Benchmark for Ti4GaC3 (P63/mmc)

Lattice constant c
- calculated, r2SCAN: 23.19 Å
- experiment: 23.44 Å (single crystal, single-crystal X-ray diffraction)

Lattice constant a
- calculated, r2SCAN: 3.083 Å
- experiment: 3.06 Å (MAX phase)